formula; space group; system; theory; remark; result; expt.
cubic titanium tetrabromide; -; -; HSEsol; -; ΔHf -1.32 eV per atom; formation enthalpy -616.5 kJ/mol, or -1.278 eV/atom (powder, 298.15 K, calorimetry of the direct reaction of titanium with bromine)
cubic perovskite strontium germanate; -; -; DFT-r2SCAN; -; ΔHf -2.44 eV per atom; -
olivine Tm₂ZnS₄; -; based on the r2SCAN crystal structure; PBE0; 4f levels left out; calculated Eg 4.07 eV; band gap 3.6 eV (olivine type)
celestine (strontium sulfate); Pnma; -; r2SCAN+rVV10; -; "lattice constant a 8.318 Å; b 5.306 Å; unit cell dimension c 6.843 Å"; a = 8.36 Å (synchrotron powder XRD, on the paper's own axes)
CeRhAs; Pnma; -; SCAN; -; bulk modulus B0 117 GPa; bulk modulus 70 GPa (250 K, synchrotron powder XRD in a diamond anvil cell to 2.5 GPa)
LiCu3TiS4; P-43m; -; optB86b-vdW; -; ΔHf -0.88 eV per atom; -
ZnTe (zinc telluride); -; using the r2SCAN-rVV10 relaxed structure; G₀W₀@HSE06; -; calculated smallest direct gap 2.82 eV; band gap 2.26 eV
chalcopyrite zinc silicon arsenide; I4̄2d; -; DFT-HSE06; -; calculated Eg 1.78 eV; band gap 1.7 eV